Calculated properties

MnFe2Sn (Fm-3m) by HSE06 hybrid DFT (remark: not the ground state) => magnetic moment 2.48 μB per atom; vs measured: MnFe2Sn (P63/mmc): saturation moment per atom 1.468 μB (polycrystal, 10 K)
Hg₃Cd₂BeTe₆ (P3m1, #156) by TASK => conduction-band effective mass 0.07 mₑ
Ga₂Re₂YC (P4/mmm, #123) by HSE06 hybrid DFT => density of states N(E) averaged over approximately EF ± 0.2 eV 0.347 states/eV per atom, G_VRH 92.38 GPa, isotropic Young's modulus in the Voigt–Reuss–Hill (VRH) scheme 239.0 GPa, elastic stiffness constant C11 469.7 GPa, elastic stiffness constant C12 84.40 GPa, elastic stiffness constant C13 96.86 GPa
MgLaCuZn (F-43m), on the lattice of MgScCuZn by HSE06 hybrid DFT => density of states N(E) averaged over approximately EF ± 0.2 eV 0.271 states/eV per atom, average Fermi velocity 5.807 10⁵ m/s
Al₃In₃P₅N (P3m1, #156) by MS-B86bl => ΔEf -0.35 eV per atom
Pd8Al (I4/mmm) by PET-MAD-S 1.6 (machine-learned potential) (remark: without LO-TO splitting) => ω_max(Γ) 229 cm⁻¹
Ti₂HfScC₄ (P2/m, #10) by r2SCAN meta-GGA => resistivity ρ at 300 K 8.6 μΩ·cm
SiCl₃ (R-3, #148), under 8 GPa by HSE06+D3 (remark: without LO-TO splitting) => ω_max(Γ) 670 cm⁻¹
Ga₄As₃P (P-43m, #215) by DSH => theoretical VBM–CBM gap 1.86 eV; vs measured: Ga4As3P (alloy, F-43m): band gap 1.72 eV (film, photoluminescence)
AlAgSe₂ (P-4m2, #115), biaxial ε∥ = -0.75%, (001) plane by PBEsol+D3(BJ) => ΔE vs. the undeformed cell 0.481 meV per atom, mean in-plane normal stress in the tension-positive convention -0.440 GPa
GeO₂ (Pna2₁, #33), uniaxial [100] strain of -0.5% by HSE06 hybrid DFT => theoretical minimum direct band gap 5.779 eV, ΔE vs. the undeformed cell 0.054 meV per atom, uniaxial tensile stress (negative in compression) -0.217 GPa; vs measured: unstrained GeO2 (rutile, P42/mnm): band gap 4.6 eV (single crystal, spectroscopic ellipsometry)
Ag₃As₁₁ (Cm, #8) by DFT (PBEsol) => ΔEf 0.08 eV per atom
Zn₂Hg₂STe₃ (Pm, #6) by HSE06 hybrid DFT => cell volume per atom 29.7 Å³ per atom
Co2ZnGe2 (P-3m1) by DFT (PBEsol) => theoretical VBM–CBM gap 0.00 eV
Ru3Sn2Si (Cmmm) by DFT (PBEsol) => density of states N(E) averaged over approximately EF ± 0.2 eV 0.329 states/eV per atom, G_VRH 62.24 GPa, isotropic Young's modulus in the Voigt–Reuss–Hill (VRH) scheme 169.8 GPa, Poisson's ratio νH in the Hill approximation 0.364, polycrystalline longitudinal sound velocity 5.283 km s⁻¹, transverse acoustic velocity vT in polycrystalline form 2.441 km s⁻¹
BiPbZnSb (Cc, #9) by SG4 => ΔEf 0.20 eV per atom
AlIn₂Hf (I-4m2, #119) by r2SCAN meta-GGA => ΔEf -0.20 eV per atom
BiLaO₄ (C2/c, #15) by M11-L => theoretical minimum direct band gap 1.333 eV
Al2B2AsP3 (Pm) by HSE06 hybrid DFT => theoretical minimum direct band gap 1.415 eV
HgPb₄STe₄ (R3m, #160) by DFT (PBEsol) (remark: doubtful: the cell is unstable against strain in DFT) => elastic stiffness constant C11 54.65 GPa, elastic stiffness constant C12 56.38 GPa, elastic stiffness constant C13 39.80 GPa, elastic stiffness constant C33 64.77 GPa, elastic stiffness constant C44 -23.69 GPa
NiCuBa₂Ge₆ (Amm2, #38) by HSE06 hybrid DFT => density of states N(E) averaged over approximately EF ± 0.2 eV 0.278 states/eV per atom
Mn₂B (I4/mcm, #140) by DFT-LDA => cell volume per atom 8.3 Å³ per atom; vs measured: volume 9.29 Å³/atom (diffraction)
SiGeCl₄ (Pmn2₁, #31), biaxial ε∥ = +1%, (100) plane by rVV10 => cell volume per atom 28.6 Å³ per atom
D022 Pt₃V, biaxial ε∥ = +3%, (100) plane by r2SCAN meta-GGA => magnetic moment 0.27 μB per atom; vs measured: unstrained Pt3V (I4/mmm): saturation moment per atom 0.025 μB (4.2 K, high-field magnetization to 150 kOe)
InAl5As3P3 (P3m1), -2% biaxial strain in the (0001) plane by TASK => theoretical VBM–CBM gap 1.20 eV
In₃CuLa₄ (Pmm2, #25) by r2SCAN meta-GGA (remark: without LO-TO splitting) => ω_max(Γ) 161 cm⁻¹
Ca3N2 (P-3m1), -1.2% biaxial strain in the (10-10) plane by DFT (PBEsol) (remark: without LO-TO splitting) => ω_max(Γ) 414 cm⁻¹
D019 Co₃W (P6₃/mmc, #194), biaxial ε∥ = +1.5%, (10-10) plane by CHGNet 0.3.0 (machine-learned potential) => ΔE vs. the undeformed cell 4.913 meV per atom, mean in-plane normal stress in the tension-positive convention 4.489 GPa
Mo₄CaBaO₈ (Amm2, #38), uniaxial [001] strain of +2.4% by DFT (PBEsol) => density of states N(E) averaged over approximately EF ± 0.4 eV 0.310 states/eV per atom, ΔE vs. the undeformed cell 5.157 meV per atom, uniaxial tensile stress (negative in compression) 5.940 GPa
InAuTe₂ (P1, #1), biaxial ε∥ = -1.6%, (001) plane by r2SCAN meta-GGA => lowest zone-centre optic mode frequency (negative when imaginary) 24.35 cm⁻¹, average ε∞ 10.24, long-wavelength index of refraction (isotropic average) 3.200; vs measured: InAuTe2 (chalcopyrite, I-42d): refractive index 3.3 (film, at 650 nm)
ScLi₂F₅ (Immm, #71), under 6 GPa by MACE-MPA-0 (machine-learned potential) => cell volume per atom 12.3 Å³ per atom
PbSnHf₄As₆ (I-42m, #121) by DFT (PBEsol) => lowest zone-centre optic mode frequency (negative when imaginary) 51.02 cm⁻¹